DFT results

[HSE06] Hg2Zn3SeTe4 (space group R3m), on the lattice of Cd2Zn3SeTe4: calculated smallest direct gap = 0.459 eV
[DD-r2SCANH] AgInTe2 (space group No. 121), -0.5% biaxial strain in the (110) plane: calculated smallest direct gap = 1.955 eV [experimental value: unstrained AgInTe2 (I-42d): smallest direct gap 1.12 eV (300 K, absorption)]
[HSE06] Pb3CdSnS5 (space group No. 160), +1% uniaxial strain along [0001]: calculated smallest direct gap = 0.806 eV, energy relative to the unstrained cell = 0.479 meV/atom, uniaxial stress, positive in tension = 0.630 GPa
[DD-RSH-CAM] Y2In2Se5S (space group No. 8), -1.5% uniaxial strain along [001]: calculated smallest direct gap = 1.498 eV
[B3LYP] GaAl2AsSb2 (space group P3m1): calculated smallest direct gap = 0.746 eV
[HSE06] Zr2SiGeO8 (space group I-4m2), +2% biaxial strain in the (110) plane: calculated smallest direct gap = 6.536 eV
[r2SCAN] Ga3AlAsSb3 (space group No. 25), -1.2% biaxial strain in the (100) plane: calculated smallest direct gap = 0.782 eV
[HSE06] BeCdSeTe (space group No. 25), +1.5% uniaxial strain along [001], other dimensions held: calculated smallest direct gap = 1.764 eV
[GW (G₀W₀@r2SCAN)] Bi2SSe2 (space group No. 12): calculated smallest direct gap = 1.516 eV
[HLE17] CsRb2TcO4 (space group No. 82): calculated smallest direct gap = 1.219 eV
[optB88-vdW] roquesite (CuInS2) (remark: doubtful: the gap is so narrow that the bands may be crossed or inverted): calculated smallest direct gap = 0.037 eV [experimental value: band gap 1.53 eV (chalcopyrite)]
[HSE06] hexagonal LiO (space group No. 194), +2% biaxial strain in the (11-20) plane: calculated smallest direct gap = 4.311 eV [experimental value: unstrained LiO (P63/mmc): optical gap 3.0 eV (powder, 295 K, UV/Vis diffuse reflectance)]
[PBEsol] RbCdInF6 (space group No. 149): calculated smallest direct gap = 4.367 eV
[HSE06] BaCaSe2 (space group No. 194), on the lattice of BaCaS2: calculated smallest direct gap = 3.208 eV
[DD-r2SCANH] Rb4HClBr2 (space group No. 10): calculated smallest direct gap = 6.645 eV
[HSE06+D3(BJ)] 1T-PtS2, at 1.5 GPa: calculated smallest direct gap = 1.372 eV
[DD-r2SCANH] InSeI (space group No. 12): calculated smallest direct gap = 2.885 eV
[SCAN+rVV10] MgCN2 (space group No. 166): calculated smallest direct gap = 5.083 eV
[GW (G₀W₀@HSE06)] AgAlS2 (space group No. 166): calculated smallest direct gap = 3.788 eV [experimental value: AgAlS2 (chalcopyrite, I-42d): band gap 3.13 eV]
[DD-r2SCANH] Na2MgGeSe4 (space group No. 82), at 1 GPa: calculated smallest direct gap = 3.830 eV
[HISS+SOC] Tl2SnCd2Te4 (space group No. 12): calculated smallest direct gap = 1.466 eV, hole mass (harmonic mean over directions) = 0.296 m_e
[r2SCAN] TlCdFBr2 (space group No. 11), -0.5% biaxial strain in the (001) plane: calculated smallest direct gap = 3.736 eV
[M08-HX] hexagonal MoTe2: calculated smallest direct gap = 3.364 eV [experimental value: smallest direct gap 1.03 eV (room-temperature photoluminescence)]
[HSE06] KLiMgS2 (space group I-4m2): calculated smallest direct gap = 4.477 eV